| Compound | Symmetry | Method | Remark | Calculated band gap [eV] | lab value |
|---|---|---|---|---|---|
| monoclinic ZrO₂ | P2₁/c, monoclinic | r2SCAN | - | 4.2 | band gap 5.5 eV |
| Gd₂VO₂Se₂ | R3̄m, rhombohedral | r2SCAN | - | 1.3 | - |
| TlAgZn2Se4 | I-42m | r2SCANh | - | 0.9 | - |
| KCuO | I4₁/acd, tetragonal | HSE06 | - | 3.2 | - |
| 6H-RbZnF₃ | - | r2SCAN | - | 5.0 | - |
| NaBa₈Sr₆Gd(O₂)₁₆ | P1, triclinic | HSE06 | - | 4.8 | - |
| Zn₂TeS | R3m, rhombohedral | HSE06 | - | 1.3 | ZnS0.5Te0.5 (alloy): band gap 2.36 eV |
| Lu₂V₂Si₃O₁₂ | I4₁/acd, tetragonal | r2SCAN+U+rVV10 | - | 1.8 | - |
| SrBe₄SnO₇ | P6₃mc, hexagonal | HSE06 | - | 6.3 | - |
| BaAl2As2 | P21/c | r2SCAN+rVV10 | - | 1.3 | - |
| NaLaRuH₆ | F4̄3m, cubic | HSE06 | - | 3.7 | - |
| NaErGeO4 | Pnma | HSE06 | 4f levels left out | 5.5 | - |
| La3BiO7 | Cmcm | r2SCAN | - | 1.8 | - |
| La3NiAlO7 | P63 | r2SCAN+U | - | 3.4 | - |
| Sr2SeS | R-3m | r2SCAN | - | 2.7 | - |
| TlPa3O8 | P-3m1 | HSE06 | - | 2.8 | - |
| Rb₃SbTe₃ | P2₁3, cubic | HSE06 | - | 2.4 | - |
| LiAl₂VN₄ | I4̄2m, tetragonal | HSE06 | - | 3.6 | - |
| Y9AcN10 | P4/nmm | r2SCAN | - | 0.4 | - |
| GeO₂ | I4̄3m, cubic | HSE06 | - | 5.8 | GeO2 (rutile, P42/mnm): band gap 4.6 eV |
| CsRbS | Pnma, orthorhombic | rev-vdW-DF2 | - | 2.2 | - |
| (NH₄)₂ThW₆(S₂)₆S₂Cl₁₄ | R3̄, rhombohedral | HSE06+D3 | - | 3.3 | - |
| Sr₆CaAl₄O₁₂Te | P4/mmm, tetragonal | DD-r2SCANH with spin-orbit coupling | - | 2.5 | - |
| Cu3PO4 | P-3m1 | HSE06 | - | 1.9 | - |
| Zn₂Be₂TeSe₃ | Pc, monoclinic | r2SCAN | - | 2.8 | - |
| RaBaCuScO3Te | P4mm | HSE06 | - | 2.1 | - |
| MgWSiN₄ | R3, rhombohedral | HSE06 | - | 3.9 | - |
| Sr₄GdSn₁₁O₁₆ | P1, triclinic | HSE06 | - | 0.6 | - |
| KNa₃Ga₄Te₈ | Cc, monoclinic | HSE06 | - | 1.8 | - |
| ZnGa₃ON₃ | P1, triclinic | DD-RSH-CAM with spin-orbit coupling | - | 3.2 | - |
| Sr₄Ti₃GeO₁₂ | P4/m, tetragonal | DD-r2SCANH with spin-orbit coupling | - | 4.0 | - |
| MoRe₂As₇ | Fmm2, orthorhombic | HSE06 | - | 1.3 | - |